| Formula | Symmetry | Case | Method | Remark | Highest zone-center phonon frequency [cm⁻¹] | experiment |
|---|---|---|---|---|---|---|
| KGeO2H | #63 | - | SevenNet-0 (machine-learned potential) | without LO-TO splitting | 1984 | - |
| Mg2Ga2Se3Te2 | #164 | - | PET-OMAD-S+D3(BJ) (machine-learned potential) | without LO-TO splitting | 327 | - |
| Ba2CuO3 | #71 | under biaxial strain of -0.75% in the (001) plane | DFT-PBEsol | without LO-TO splitting | 460 | - |
| InGaS3 | #36 | [100] axis strained uniaxially by -2% | r2SCAN+D3(BJ) | without LO-TO splitting | 395 | - |
| TiZnIn2 | #123 | lattice fixed to that of ScZnIn2 | WC | doubtful: differences from other cells or methods may come from unequal k-meshes, smearings or other settings; without LO-TO splitting | 204 | - |
| Sc3As2S | #71 | P = 20 GPa | PET-MAD-S 1.6 (machine-learned potential) | without LO-TO splitting | 370 | - |
| K2CaMgP2 | #115 | - | PET-MAD-S 1.6 (machine-learned potential) | without LO-TO splitting | 306 | - |
| ordered Cd0.5Zn0.5O | #122 | - | DFT-PBEsol | without LO-TO splitting | 517 | - |
| In4NP2Sb | #115 | - | DFT (r2SCAN) | without LO-TO splitting | 378 | - |
| cassiterite (SnO2) | - | - | rev-vdW-DF2 | without LO-TO splitting | 737 | highest zone-centre phonon 773 cm⁻¹ (rutile (cassiterite), Raman) |
| ordered Cs0.5K0.5GeF3 | #6 | - | DFT-PBEsol | without LO-TO splitting | 541 | - |
| MoZn2Al | #123 | sheared by +1.5% between the [100] and [001] axes | hybrid DFT (HSE06) | without LO-TO splitting | 334 | - |
| ZnGa4As4S | #160 | - | PET-OMat-S (machine-learned potential) | without LO-TO splitting | 322 | - |
| ordered Si0.375Ge0.625 | #38 | - | DFT (r2SCAN) | without LO-TO splitting | 466 | - |
| BaCo2Si2 | #139 | - | hybrid DFT (HSE06) | without LO-TO splitting | 414 | - |
| ε-Au3In | - | -3% uniaxial deformation along [001], cell otherwise fixed | DFT-PBEsol | without LO-TO splitting | 168 | - |
| NbPd2Al | P4/mmm | at 2 GPa | DFT-PBEsol | without LO-TO splitting | 321 | - |
| MoFe4 | #87 | - | EAM (force field) | without LO-TO splitting | 286 | - |
| Hf2ZrMoC4 | #47 | - | DFT-PBEsol | without LO-TO splitting | 674 | - |
| RbYIn2Cl6 | #146 | - | DFT (r2SCAN) | without LO-TO splitting | 260 | - |
| Li3SbS4 | #215 | under biaxial strain of -0.5% in the (001) plane | DFT (r2SCAN) | without LO-TO splitting | 401 | - |
| MgSc2GeN4 | #121 | lattice fixed to that of MgSc2SiN4 | DFT-PBEsol | without LO-TO splitting | 720 | - |
| InAlP2 | R3m | +3% biaxial strain in the (11-20) plane | DFT (r2SCAN) | without LO-TO splitting | 419 | - |
| Pb3Sc4O9 | #148 | - | hybrid DFT (HSE06) | without LO-TO splitting | 743 | - |
| Cs2Au2HfSe3S | #1 | lattice fixed to that of Cs2Ag2HfSe3S | DFT (r2SCAN) | without LO-TO splitting | 340 | - |
| Ta2TiSi3C6 | #156 | sheared by +2.4% between the [0001] and [11-20] axes | MACE-MPA-0 (machine-learned potential) | without LO-TO splitting | 692 | - |
| 3R-CuAlO2 | - | under biaxial strain of +0.5% in the (10-10) plane | DFT (r2SCAN) | without LO-TO splitting | 766 | unstrained CuAlO2 (rhombohedral delafossite, R-3m): highest zone-centre phonon 767.2 cm⁻¹ (Raman spectroscopy) |
| AlN | - | sheared by +3.38% between the [0001] and [11-20] axes | DFT (r2SCAN) | without LO-TO splitting | 741 | AlN (F-43m): highest zone-centre phonon 646 cm⁻¹ (film, infrared spectroscopic ellipsometry) |
| Ta3CrRu4 | #229 | - | DFT-PBEsol | without LO-TO splitting | 241 | - |
| TiNbAu | #129 | - | hybrid DFT (HSE06) | without LO-TO splitting | 257 | - |
| Mg2Ta2Ti | #139 | - | DFT (r2SCAN) | without LO-TO splitting | 253 | - |
| Ga2NP | #160 | under biaxial strain of -3% in the (0001) plane | SevenNet-0 (machine-learned potential) | without LO-TO splitting | 488 | - |